monoclinic ScInAl₂N₄ [P2/m, no. 10], at 6 GPa / PET-MAD-S 1.6 (machine-learned potential) / mean lattice thermal conductivity at 300 K: 19.55 W/(m K) / mean lattice thermal conductivity at 300 K with a single isotope of each element: 19.58 W/(m K)
PbBiVO5 [P-1], at 7.5 GPa / r2SCAN meta-GGA (remark: without LO-TO splitting) / top optical phonon: 877 cm⁻¹
orthorhombic LaCrSi₂ [Cmcm, no. 63] / HSE06 hybrid DFT (remark: not the ground state) / volume: 20 Å³ per atom
zinc telluride / MS2 / volume: 28 Å³ per atom [lab value: volume 28.08 Å³/atom (diffraction)]
L12 Fe₃Pt, -2.4% biaxial strain in the (110) plane / MACE-MPA-0 (machine-learned potential) / energy relative to the unstrained cell: 13.14 meV/atom / mean in-plane stress, positive in tension: -6.864 GPa
orthorhombic Ca₂Sn₄SeS₅ [Cmmm, no. 65] / HSE06 hybrid DFT / volume: 25 Å³ per atom
monoclinic Mn₂GaC [C2/m, no. 12] / DFT (PBEsol) (remark: doubtful: it relaxed to a cell whose proportions differ from the given one's by over 8%) / volume: 11 Å³ per atom
orthorhombic Si₂CSn [Fmm2, no. 42], +1.2% biaxial strain in the (001) plane / MS1 (remark: doubtful: so small a gap may close between the k-points) / calculated band gap: 0.1 eV
AsTeCl [P63mc] / rev-vdW-DF2 / calculated band gap: 1.0 eV
D022-Mn₃Ga [I4/mmm, no. 139], +2% uniaxial strain along [001] / DFT-LDA / density of states within about 0.2 eV of the Fermi level: 0.739 states/eV per atom / mean Fermi velocity: 2.909 10⁵ m/s / spin polarisation near the Fermi level: -63.82 % / largest spin moment on one atom: 3.487 μB [lab value: unstrained Mn3Ga (D0_22, I4/mmm): ordered moment 3.29 μB (for Mn, 2b site, total magnitude, tilted 21 deg from c-axis, neutron diffraction)]
triclinic Zn₂Ge₂P₂SbAs [P1, no. 1] / DFT-LDA (remark: doubtful: it includes the strain energy of another functional's geometry) / energy of mixing from ZnGePAs and ZnGePSb in the Cc structure: 11.35 meV/atom
HfTiZn [P4/nmm] / r2SCAN meta-GGA / lowest optical phonon at the zone centre (negative if imaginary): 55.95 cm⁻¹
tetragonal Ta₄Nb₃ [I4/mmm, no. 139] / optB88-vdW / volume: 18 Å³ per atom
cubic TaMo₂ [Fd3̄m, no. 227] / DFT (PBEsol) (remark: without LO-TO splitting) / top optical phonon: 370 cm⁻¹
orthorhombic diniobium nitride [Pnnm, no. 58] / rev-vdW-DF2 (remark: doubtful: it includes the strain energy of another functional's geometry) / energy of formation: -1.0 eV per atom [lab value: Nb2N (phase not stated): formation enthalpy -248.6 kJ/mol (298 K)]
monoclinic Sc₄SnO₈ [C2/m, no. 12] / rigid-ion Morse (force field) (remark: doubtful: it relaxed to a cell whose proportions differ from the given one's by over 8%) / volume: 14 Å³ per atom
SrCa5S2Se4 [C2/m] / DFT (PBEsol) / mean electronic relative permittivity: 5.575 / long-wavelength refractive index (mean over directions): 2.361
monoclinic antimony(V) sulfide [C2/c, no. 15] / HSE06 hybrid DFT / lowest optical phonon at the zone centre (negative if imaginary): 27.24 cm⁻¹
Nb3Co2Cu [P-3m1], -2% uniaxial strain along [11-20] / DFT (PBEsol) (remark: without LO-TO splitting) / top optical phonon: 258 cm⁻¹
monoclinic tin tetrahydride [C2/c, no. 15], at 2 GPa / PET-OMat-S+D3(BJ) (machine-learned potential) (remark: without LO-TO splitting) / top optical phonon: 1895 cm⁻¹
cubic Ca₃Sn [Pm3̄m, no. 221] / HISS / calculated band gap: 0.0 eV
tetragonal HfZrInGa [P4mm, no. 99] / HSE06 hybrid DFT / density of states within about 0.2 eV of the Fermi level: 0.458 states/eV per atom / mean Fermi velocity: 5.793 10⁵ m/s
hexagonal lithium aluminum disulfide [P6₃/mmc, no. 194] / r2SCAN meta-GGA / calculated smallest direct gap: 2.845 eV
TiFeNiAl [F-43m], +1.5% biaxial strain in the (001) plane / LAK / density of states within about 0.2 eV of the Fermi level: 0.339 states/eV per atom / mean Fermi velocity: 3.754 10⁵ m/s / spin polarisation near the Fermi level: 91.78 % / largest spin moment on one atom: 1.329 μB
cubic Ni₇Au [Fm3̄m, no. 225] / HSE06 hybrid DFT (remark: doubtful: the cells may be in different spin or electronic states, so their differences needn't come from the stated change) / density of states within about 0.2 eV of the Fermi level: 0.213 states/eV per atom / spin polarisation near the Fermi level: 16.26 % / largest spin moment on one atom: 1.188 μB
tetragonal Pt₂CuIn [I4/mmm, no. 139] / PET-OMAD-S (machine-learned potential) / volume: 15 Å³ per atom
BSe [R-3m], -2% biaxial strain in the (0001) plane / r²SCAN+D3(BJ) (remark: doubtful: two programs disagree under rev-vdW-DF2) / lattice constant c: 21.33 Å / strain normal to the (0001) plane: 0.789 %
monoclinic AgHfNbO₅ [C2/c, no. 15], on the lattice of AgHfVO5 / DFT (PBEsol) (remark: without LO-TO splitting) / top optical phonon: 938 cm⁻¹
triclinic Li₂AcAlTeSe₂S [P1, no. 1] / MACE-MPA-0 (machine-learned potential) / shear modulus (Hill average): 18.91 GPa / Young's modulus (Hill average): 48.90 GPa / highest zone-centre vibration of the computed cell: 397.4 cm⁻¹ / energy of mixing from Li2AcAlSe3S and Li2AcAlTe3S in the Cm structure: 11.17 meV/atom / Poisson's ratio (Hill average): 0.293 / longitudinal speed of sound in a polycrystal: 3.636 km/s
monoclinic Ti₄Te₃Se [C2, no. 5] / DFT (PBEsol) / bulk modulus: 108 GPa
rhombohedral potassium azide [R3̄m, no. 166] / WC / bulk modulus: 18 GPa [lab value: KN3 (I4/mcm): bulk modulus 18.6 GPa]
rhombohedral Na₂TaBiO₆ [R3, no. 146], +0.8% biaxial strain in the (0001) plane / r2SCAN meta-GGA / lowest optical phonon at the zone centre (negative if imaginary): 16.36 cm⁻¹ / mean electronic relative permittivity: 5.158 / long-wavelength refractive index (mean over directions): 2.271 / birefringence (extraordinary less ordinary index): 0.014